Formula  Symmetry  System  Theory  Remark  Result  lab value
ordered Hg0.5Zn0.5S0.75Se0.25  R3m, No. 160  -  Stillinger-Weber (force field)  -  compression modulus 76 GPa  -
CsRb2ReO4  I-4, No. 82  -  MACE-MPA-0+D3(BJ) (machine-learned potential)  -  lowest optical-branch frequency at the BZ center (negative for an imaginary mode) 54.63 1/cm  -
Rb2CsIrCl6  I4/m  -  hybrid DFT (HSE06)  -  formation energy per atom -1.54 eV atom⁻¹  -
Co3Cu  I4/mmm, No. 139  -  MACE-MPA-0 (machine-learned potential)  -  lowest optical-branch frequency at the BZ center (negative for an imaginary mode) 164.3 1/cm  -
Sc3Pd2Au  P4/mmm, No. 123  -  r2SCAN+rVV10  -  formation energy per atom -0.91 eV atom⁻¹  -
Rh3Sn  Pm-3m  -  vdW-DF3-opt2  doubtful: it includes the strain energy of another functional's geometry  relative energy vs. the P63/mmc polymorph 22.14 meV atom⁻¹  -
La3EuPo4  Pm-3m, No. 221  -  DFT (PBEsol)  -  compression modulus 50 GPa  -
BaRh2Sn  R-3m, No. 166  [0001] axis strained uniaxially by +0.75%  hybrid DFT (HSE06)  -  density of states within about 0.2 eV of the Fermi energy 0.395 states/eV per atom; avg. Fermi velocity v_F 5.997 10⁵ m/s; ΔE vs. the undeformed cell 0.425 meV atom⁻¹; uniaxial stress (tension positive) 0.595 GPa  -
In3VSe4  I-43m, No. 217  -  DFT (r2SCAN)  -  calculated E_g^dir 1.430 eV  -
Ti4MoWAl6  C2/m  -  hybrid DFT (HSE06)  -  v_L (polycrystal) 6.338 km/s; transverse sound velocity v_t of the polycrystalline aggregate 3.330 km/s; Debye characteristic temperature from elastic data 444.1 K  -
AgPbSeF  P4/nmm  -0.5% biaxial strain in the (001) plane  DFT (r2SCAN)  -  calculated E_g^dir 1.956 eV  -
Fe2CoPtNi2  P4mm, No. 99  ε_biax = -0.8% in the (110) plane  DFT (r2SCAN)  -  lowest optical-branch frequency at the BZ center (negative for an imaginary mode) -177.8 1/cm  -
ZrMn2O6  P-31m  -  DFT (PBEsol)  not the ground state; doubtful  effective mass of electrons 2.48 m_0  -
TiSnS2Se2  Pm, No. 6  P = 6 GPa  rVV10  -  volume 20.9 Å³/atom  -
LaPdSi  I41md  +2.25% uniaxial strain along [110], other dimensions held  PET-OMat-S (machine-learned potential)  without LO-TO splitting  ω_max(Γ) 281 1/cm  -
Ta2C  P-31m, No. 162  -  PET-OMAD-S (machine-learned potential)  -  frequency of the highest optical mode at Γ in the computed cell 688.4 1/cm  -
Ti6Ga2C  P4/mmm, No. 123  -  rMS-RPBEl  -  calculated E_g 0.00 eV  -
MgPb2SnTeS3  Pm, No. 6  -  DFT (PBEsol)  -  compression modulus 46 GPa  -
ZnCrF6  R-3, No. 148  [0001] axis strained uniaxially by -2.4%  PBEsol+U  -  net spin moment 0.25 μB/atom  -
wurtzite-kesterite Ag2ZnSiS4  -  ε_biax = +3% in the (010) plane  r2SCAN-L  -  volume 21.5 Å³/atom  -
SrCaSi  P42/mmc, No. 131  -  DFT (PBEsol)  -  stiffness matrix element C44 12.72 GPa; isotropic Poisson ratio (VRH) 0.266; v_L (polycrystal) 4.741 km/s; transverse sound velocity v_t of the polycrystalline aggregate 2.675 km/s; Debye characteristic temperature from elastic data 276.8 K  -
TiRhAl2  I4/mmm  at 4.5 GPa  r2SCAN-L  -  calculated E_g 0.00 eV  -
InGa3NSb3  P3m1  -  DFT (r2SCAN)  -  lowest optical-branch frequency at the BZ center (negative for an imaginary mode) -104.2 1/cm  -
Mg3BN3  P4/mmm, No. 123  -  DFT (PBEsol)  -  isotropic shear modulus μ (Hill approximation) 50.70 GPa; VRH Young's modulus 133.2 GPa; stiffness matrix element C11 277.4 GPa; stiffness matrix element C12 21.68 GPa; stiffness matrix element C13 51.52 GPa  -
LiTaO2  P63/mmc, No. 194  -  hybrid DFT (HSE06)  -  calculated E_g^dir 2.716 eV  -
InAl2NAs2  Cm, No. 8  P = 8 GPa  DFT (PBEsol)  -  volume 17.7 Å³/atom  -
BN  F-43m  +3.6% uniaxial strain along [001]  PBEsol+D3  -  volume 6.0 Å³/atom  unstrained BN (F-43m): volume = 5.91 Å³/atom (diffraction)
IrRhIn2  Pmmm  -  PET-MAD-S 1.6 (machine-learned potential)  doubtful: it relaxed to a cell whose proportions differ from the given one's by over 8%  volume 16.7 Å³/atom  -
K2SnHfSe4  P2/m, No. 10  [100]–[010] shear strain: +3.38%  DFT (r2SCAN)  without LO-TO splitting  ω_max(Γ) 184 1/cm  -
VMoSe3Te  P3m1, No. 156  keeping the TaMoSe3Te lattice  r2SCAN+D3(BJ)  -  net spin moment 0.17 μB/atom  -
MgFeGa  I4mm  -  hybrid DFT (HSE06)  not the ground state; doubtful  lowest optical-branch frequency at the BZ center (negative for an imaginary mode) 152.7 1/cm  -
Pd4S  P-421c, No. 114  [100] axis strained uniaxially by +1.2%  PET-OMat-S (machine-learned potential)  -  volume 15.2 Å³/atom  -